First-principles data

1. In4Mn3Ni8Re in Pm-3m, No. 221: SevenNet-l3i5 (machine-learned potential) volume 13.9 Å³ per atom
2. ordered Ga0.5Al0.5N in P3m1, No. 156: DFT-PBE volume 11.2 Å³ per atom
3. Fe2MnNi3 in P2/m, No. 10: PET-OMat-S (machine-learned potential) volume 11.4 Å³ per atom
4. C3GeSi6 in Cm, No. 8: DFT-PBEsol volume 14.2 Å³ per atom
5. AlAs10Ga8In in P-4, No. 81: PET-OMat-S (machine-learned potential) volume 24.3 Å³ per atom
6. PbPtTh in P-62m, No. 189: DFT-r2SCAN volume 24.6 Å³ per atom
7. CGeSi2 in R3m, No. 160: DFT-PBEsol volume 14.9 Å³ per atom
8. As2Ga3Sb in Imm2, No. 44: PET-MAD-S 1.6 (machine-learned potential) volume 24.7 Å³ per atom
9. ordered CsBr0.5I0.5 in P4/mmm, No. 123: revPBE volume 51.5 Å³ per atom
10. BiSbSeTe2 in P2/m, No. 10: PBE+D3(BJ) volume 30.6 Å³ per atom
11. pyrite-type P2Pt in Pa-3, No. 205: DFT-PBEsol volume 15.4 Å³ per atom; vs observed: volume = 15.40 Å³/atom (diffraction)
12. chalcopyrite As2CdSn in I-42d, No. 122: DFT-PBEsol volume 28.0 Å³ per atom
13. AgCl6K4Na in Cmmm, No. 65: DFT-PBE volume 29.2 Å³ per atom
14. ordered AlTe0.5Se0.5 in R3m, No. 160: PET-OMAD-S+D3(BJ) (machine-learned potential) volume 25.9 Å³ per atom
15. wurtzite ZnTe in P63mc: bond-order (force field) volume 27.4 Å³ per atom; vs observed: volume = 27.59 Å³/atom (diffraction)
16. Cs3CuO in P63/mmc, No. 194: PBE+D3(BJ) volume 38.9 Å³ per atom
17. GeSSe in P3m1, No. 156: DFT (LDA) volume 20.1 Å³ per atom
18. As2BeSi in R3m, No. 160: SevenNet-l3i5 (machine-learned potential) volume 19.5 Å³ per atom
19. Br3CsSr in Pnma, No. 62: PET-OMAD-S (machine-learned potential) volume 39.4 Å³ per atom
20. AgAlNi in I4mm, No. 107: SevenNet-0 (machine-learned potential) (remark: doubtful: it relaxed to a cell whose proportions differ from the given one's by over 8%) volume 14.2 Å³ per atom
21. BiKRb2 in F-43m, No. 216: DFT (LDA) volume 39.2 Å³ per atom
22. BrCoS in Pmmn, No. 59: rVV10 volume 20.0 Å³ per atom
23. parkerite-type Bi2Pd3Se2: RPBE volume 23.5 Å³ per atom
24. Si2VY in Pmc21, No. 26: PET-OMat-S (machine-learned potential) volume 17.5 Å³ per atom